DFT results

Crystal & Symmetry & Case & observed & Theory & Result \\
\hline
CaLa$_{3}$ & Pm$\bar{3}$m, #221 & - & - & GGA-PBE & formation energy 0.1 eV per atom \\
CdSb4 & P21/c & - & - & GGA-PBE & volume 34 Å³ per atom \\
SnCd$_{2}$F$_{6}$(100) surface & I4/mmm, #139 & slab thickness = 4.0 Å & - & GGA-PBE & calculated band gap 1.8 eV \\
MoReS$_{3}$Te & P3m1, #156 & Cl$_{\mathrm{S}}$ defect (site 3 of 3), dopant: Cl, 16.7% & - & r²SCAN+rVV10 & density of states within about 0.4 eV of the Fermi level 0.463 states/eV per atom \\
Au$_{2}$O$_{3}$(010) surface & Fdd2, #43 & slab thickness = 9.7 Å & - & PW91 & surface energy 1.2 J/m² \\
HgTe & F-43m & - & volume 33.70 Å³/atom (diffraction) & PBE+D4 & volume 36 Å³ per atom \\
Sn$_{2}$GeSi$_{9}$ & P31m, #157 & - & - & GGA-PBE & volume 23 Å³ per atom \\
Cu3Sn & P63/mmc & neutral Cu-on-Sn antisite, 24-atom cell, Cu-rich & - & PET-MAD-S 1.6 (machine-learned potential) & formation energy 0.4 eV \\
MnBi$_{2}$P$_{2}$I$_{2}$ & R$\bar{3}$m, #166 & - & - & rev-vdW-DF2 & largest spin moment on one atom 4.064 μB \\
LaRhSi$_{3}$(100) surface & I4mm, #107 & slab thickness = 4.2 Å & bulk LaRhSi3 (I4mm): band gap 0 eV (a metal, no gap) & r²SCAN & calculated band gap 0.0 eV \\
Al4Sb3As & P-43m & - & - & HSE06@PBE & calculated band gap 1.3 eV \\
InScGa$_{2}$O$_{6}$ & R3, #146 & Ge$_{\mathrm{Sc}}$ defect, on 1 of 4 sublattice sites & - & r²SCAN & substitution energy 7.3 eV \\